Computed values

Crystal; Symmetry; System; Functional; Result; observed
Ti3AlC; Pm-3m; O substituting for C, 1 in 8; GGA-PBEsol; density of states within about 0.4 eV of the Fermi energy 0.755 states/eV per atom; -
rock-salt SrSe; Fm-3m, cubic; -; SevenNet-0 (machine-learned potential); volume per atom 31.3 Å³/atom; volume = 30.23 Å³/atom (diffraction)